Simulation summary

crystal & space group & case & method & remark & result & lab value \\
\hline
orthorhombic CaCl$_2$ & Pnnm & -2.4% biaxial strain in the (010) plane & PET-OMAD-S (machine-learned potential) & - & volume 27.0 Å^3/atom & unstrained CaCl2 (Pnnm): volume 28.09 Å³/atom (diffraction) \\
CdHg$_2$Se$_3$ & Imm2 & - & Stillinger-Weber (force field) & - & incompressibility 52 GPa & - \\
NbP & I4$_1$md & +1.5% uniaxial strain along [001] & optB88-vdW & without LO-TO splitting & maximum zone-center phonon frequency (no LO-TO splitting) 371 cm-1 & unstrained NbP (non-centrosymmetric body-centred tetragonal (NbAs type), I41md): highest zone-centre phonon 389.2 cm⁻¹ (single crystal, 300 K, polarized micro-Raman) \\
NiPtAsI & P3m1 & at 4 GPa & MACE-MPA-0 (machine-learned potential) & doubtful: it relaxed to a cell whose proportions differ from the given one's by over 8% & volume 19.1 Å^3/atom & - \\
rock-salt SrTe & Fm-3m & - & PBEsol & - & melting point 2147 K & melting point 1490 °C (rock-salt) \\
SnGeSiN$_4$ & P2$_1$/m & -2% biaxial strain in the (001) plane & LDA & - & volume 12.5 Å^3/atom & - \\
Mo4S5Se3 & P3m1 & +2% biaxial strain in the (0001) plane & rev-vdW-DF2 & - & strain perpendicular to the (0001) plane -0.991 % & - \\
WMoO6 & - & sheet, -3% biaxial strain in its plane & HSE06 & - & computed smallest valence-to-conduction band gap at the same k-point 2.079 eV & - \\
KLi$_2$BN$_2$ & I4/mmm & +1.5% biaxial strain in the (110) plane & LDA & without LO-TO splitting & maximum zone-center phonon frequency (no LO-TO splitting) 1700 cm-1 & - \\
Tl$_2$In$_2$IClBr$_2$ & P4mm & - & PBEsol & - & E$_{form}$ -0.89 eV/atom & - \\
rocksalt ZnO & Fm-3m & - & revPBE & - & Hill shear modulus 60.79 GPa; Young's modulus (Voigt–Reuss–Hill average) 161.6 GPa; C11 209.9 GPa; C12 131.0 GPa; C44 81.26 GPa & ZnO (P63mc): shear modulus 44.2 GPa, Young's modulus 123.5 GPa (ceramic, pore-free) \\
Li$_2$TaOsO$_6$ & R3 & -1.2% biaxial strain in the (0001) plane & PBE & - & volume 10.4 Å^3/atom & - \\